Computed values

* tetragonal Y2Pt5Si2 (P4/mmm): PET-OMat-S (machine-learned potential) second-order elastic constant C44 79.95 GPa, ν (Hill average) 0.347, longitudinal acoustic velocity (polycrystalline average) 4.186 km s⁻¹, transverse sound velocity vt of the polycrystalline aggregate 2.025 km s⁻¹, Debye temperature ΘD from the average sound velocity 261.4 K
* monoclinic germanium (C2/m): PET-OMat-S (machine-learned potential) (remark: without LO-TO splitting) ω_max(Γ) 290 cm-1; vs expt.: Ge (Fd-3m): highest zone-centre phonon = 301 cm⁻¹ (Raman spectroscopy)